Formula, Symmetry, Functional, Result, measured
As1 Ca1 Mg1 P1 Sr1, Cmc2₁, GGA-PBEsol, shear modulus (Hill average) 30.08 GPa; Young's modulus (Hill average) 74.15 GPa; Poisson's ratio (Hill average) 0.233; longitudinal speed of sound in a polycrystal 5.052 km/s; transverse speed of sound in a polycrystal 2.982 km/s, -
ordered Zn₀.₂₅Cd₀.₇₅S₀.₈₇₅Se₀.₁₂₅, P3m1, SevenNet-0 (machine-learned potential), shear modulus (Hill average) 16.17 GPa; Young's modulus (Hill average) 44.09 GPa; elastic constant C11 74.51 GPa; elastic constant C12 44.90 GPa; elastic constant C13 38.84 GPa; elastic constant C33 92.42 GPa, -
Ba1 Ga2 O6 Pb1, R3̄, SevenNet-0 (machine-learned potential), shear modulus (Hill average) 34.68 GPa; Young's modulus (Hill average) 91.99 GPa; elastic constant C11 176.5 GPa; elastic constant C12 84.77 GPa; elastic constant C13 43.01 GPa; elastic constant C33 125.3 GPa, -
Ag1 F3 K2, P3̄m1, WC, shear modulus (Hill average) 12.01 GPa; Young's modulus (Hill average) 33.00 GPa; elastic constant C11 60.52 GPa; elastic constant C12 38.46 GPa; elastic constant C13 35.28 GPa, -
C3 N4 Ti5 Zr2, R3m, PET-OMat-S (machine-learned potential), shear modulus (Hill average) 156.4 GPa; Young's modulus (Hill average) 387.9 GPa; elastic constant C11 451.2 GPa; elastic constant C12 143.2 GPa; elastic constant C13 151.9 GPa; elastic constant C33 442.4 GPa, -
Cu1 Mg3 Rh1 Y3 Zn1, P6̄2m, PET-OMat-S (machine-learned potential), shear modulus (Hill average) 24.99 GPa; Young's modulus (Hill average) 65.57 GPa; highest zone-centre vibration of the computed cell 278.4 cm⁻¹; energy relative to the P-6 order 5.454 meV/atom; Poisson's ratio (Hill average) 0.312; longitudinal speed of sound in a polycrystal 4.342 km/s, -
Hf6WSi, Pm-3, SevenNet-0 (machine-learned potential), shear modulus (Hill average) 31.96 GPa; Young's modulus (Hill average) 88.46 GPa; elastic constant C11 173.7 GPa; elastic constant C12 103.7 GPa; elastic constant C44 30.10 GPa; Poisson's ratio (Hill average) 0.384, -
Ge3 Pb1 Si2, C222, PET-MAD-S 1.6 (machine-learned potential), shear modulus (Hill average) 34.99 GPa; Young's modulus (Hill average) 88.71 GPa; highest zone-centre vibration of the computed cell 380.2 cm⁻¹; energy relative to the C2221 order 15.93 meV/atom; Poisson's ratio (Hill average) 0.268; longitudinal speed of sound in a polycrystal 4.499 km/s, -
Ba4 Hf3 O12 Ru1, P4/mmm, SevenNet-l3i5 (machine-learned potential), shear modulus (Hill average) 93.62 GPa; Young's modulus (Hill average) 234.4 GPa; Poisson's ratio (Hill average) 0.252; longitudinal speed of sound in a polycrystal 5.978 km/s; transverse speed of sound in a polycrystal 3.443 km/s; elastic Debye temperature 466.9 K, -
Al1 Cu6 Sn1, P6̄m2, SevenNet-l3i5 (machine-learned potential), shear modulus (Hill average) 28.25 GPa; Young's modulus (Hill average) 78.63 GPa; elastic constant C11 155.6 GPa; elastic constant C12 104.0 GPa; elastic constant C13 100.4 GPa; elastic constant C33 168.0 GPa, -
ordered Hf₀.₂Ti₀.₈N, I4/mmm, SevenNet-0 (machine-learned potential), shear modulus (Hill average) 129.2 GPa; Young's modulus (Hill average) 338.6 GPa; elastic constant C11 476.8 GPa; elastic constant C12 304.2 GPa; elastic constant C13 134.4 GPa; elastic constant C33 575.6 GPa, "Hf0.2Ti0.8N (alloy, Fm-3m): Young's modulus 447 GPa (film, Berkovich nanoindentation)"
LiAuAl2Se4, I-42m, GGA-PBEsol, shear modulus (Hill average) 17.04 GPa; Young's modulus (Hill average) 46.18 GPa; elastic constant C11 69.02 GPa; elastic constant C12 49.60 GPa; elastic constant C13 42.64 GPa, -
As1 Cu1 N2, I4̄2d, GGA-PBEsol, shear modulus (Hill average) 68.33 GPa; Young's modulus (Hill average) 180.5 GPa; elastic constant C11 221.8 GPa; elastic constant C12 143.6 GPa; elastic constant C13 136.3 GPa; elastic constant C33 237.0 GPa, -
Co1 Fe2 Mn1 Ni2, P2/m, GGA-PBEsol, shear modulus (Hill average) 119.9 GPa; Young's modulus (Hill average) 305.6 GPa; largest spin moment on one atom 2.248 μB; Poisson's ratio (Hill average) 0.275; longitudinal speed of sound in a polycrystal 6.527 km/s; transverse speed of sound in a polycrystal 3.638 km/s, -
Ag2 Rb1 Te2 Tl1, P3̄m1, PET-MAD-S 1.6 (machine-learned potential), shear modulus (Hill average) 13.68 GPa; Young's modulus (Hill average) 35.15 GPa; elastic constant C11 61.13 GPa; elastic constant C12 31.32 GPa; elastic constant C13 15.81 GPa; elastic constant C33 26.68 GPa, -
In6 Mo1 O12, R3̄, GGA-PBEsol, shear modulus (Hill average) 62.51 GPa; Young's modulus (Hill average) 166.2 GPa; elastic constant C11 230.8 GPa; elastic constant C12 123.7 GPa; elastic constant C13 120.6 GPa, -